Compound  Space group  Case  experiment  Theory  Remark  Result
Sr$_{2}$NiF$_{6}$  Cmce  -  -  PBEsol  -  density 4.376 g/cc; avg. NN distance r$_{NN}$ 2.163 Å; cell parameter a 16.47 Å; lattice parameter b 5.663 Å; c 5.662 Å; avg. NN distance at the Ni site (4 neighbors) 1.928 Å
rock-salt gallium mononitride  -  -  GaN (P63mc): Young's modulus = 308 GPa (single crystal), Poisson's ratio = 0.183 (298 K); GaN (wurtzite, P63mc): shear modulus = 121 GPa (single crystal, indentation)  PET-MAD-S 1.6 (machine-learned potential)  -  Hill shear modulus 149.4 GPa; isotropic Young's modulus in the Voigt–Reuss–Hill (VRH) scheme 375.0 GPa; elastic stiffness coefficient c$_{11}$ 367.5 GPa; elastic stiffness coefficient c$_{12}$ 198.2 GPa; elastic stiffness coefficient c$_{44}$ 218.6 GPa; ν (Hill average) 0.255
Sr$_{2}$FeTaO$_{6}$  Fm$\bar{3}$m  -  -  r²SCAN  doubtful: two programs disagree under PBEsol  Debye temperature (elastic) 544.8 K
C3H5N9  P-1  +3% biaxial strain in the (001) plane  -  G0W0+BSE  -  binding energy of the lowest zero-momentum exciton 1.759 eV; optical gap (lowest bright exciton) 5.749 eV; BSE refractive index at 589 nm 1.630
TiMnPdCd  Pmmm  under biaxial strain of +0.75% in the (010) plane  -  PBEsol  doubtful  cell parameter a 3.583 Å; lattice parameter b 3.989 Å; c 4.268 Å; density 8.757 g/cc; avg. NN distance r$_{NN}$ 2.681 Å; shortest Ti nearest-neighbour distance 2.681 Å
Hf$_{3}$TiS$_{2}$Se$_{6}$  P3m1  -  -  MACE-MPA-0+D3(BJ) (machine-learned potential)  -  Hill shear modulus 24.02 GPa; isotropic Young's modulus in the Voigt–Reuss–Hill (VRH) scheme 57.86 GPa; elastic stiffness coefficient c$_{11}$ 119.6 GPa; elastic stiffness coefficient c$_{12}$ 19.11 GPa; elastic stiffness coefficient c$_{13}$ 5.85 GPa; elastic stiffness coefficient c$_{33}$ 38.78 GPa
Zr$_{2}$SnS$_{2}$Se$_{4}$  P3m1  -  -  HSE06  -  calculated band gap 0.91 eV
ScNi$_{4}$Li  F$\bar{4}$3m  -  -  PBEsol+SOC  -  density of electronic states g(E) within roughly 0.2 eV on either side of the Fermi level 0.896 states/eV per atom
Nb$_{5}$Te$_{4}$  I4/m  under biaxial strain of -0.5% in the (001) plane  unstrained Nb5Te4 (I4/m): volume = 21.63 Å³/atom (diffraction)  r²SCAN  -  average volume per atom 22.0 Å³/atom
Pb$_{2}$SnS$_{3}$  Immm  Immm starting geometry  -  SOGGA  -  E$_{form}$ -0.50 eV atom⁻¹
RhCoAl$_{2}$  P4/mmm  ordered P4/mmm structure with 67% unlike-atom pairs  -  PET-OMat-S (machine-learned potential)  -  Hill shear modulus 89.45 GPa; isotropic Young's modulus in the Voigt–Reuss–Hill (VRH) scheme 230.2 GPa; highest Γ-point phonon frequency of the simulation cell 424.1 cm⁻¹; relative energy vs. Fm$\bar{3}$m ordering -0.681 meV per atom; ν (Hill average) 0.287; longitudinal wave speed c$_{L}$ in a polycrystal 6.496 km/s
ordered Sr$_{0.25}$Ca$_{0.75}$Cu  P3m1  +2% strain applied along the [1$\bar{1}$00] axis  -  LDA  -  calculated band gap 0.00 eV
CsAs$_{4}$N$_{3}$O$_{6}$  P6/mmm  -  -  r2SCAN+D3(BJ)  -  density 3.951 g/cc; avg. NN distance r$_{NN}$ 1.772 Å; cell parameter a 5.247 Å; c 10.06 Å; avg. NN distance at the Cs site (12 neighbors) 3.253 Å
IrCo$_{2}$Ni$_{2}$Al$_{5}$  R3m  -  -  PBEsol  -  E$_{form}$ -0.67 eV atom⁻¹
ZrCoGe  P6$_{3}$/mmc  -  -  HSE06  doubtful: it includes the strain energy of another functional's geometry  E$_{form}$ -0.43 eV atom⁻¹
Ca$_{2}$C  Fm$\bar{3}$m  -  -  AK13  -  calculated minimum direct energy gap 0.453 eV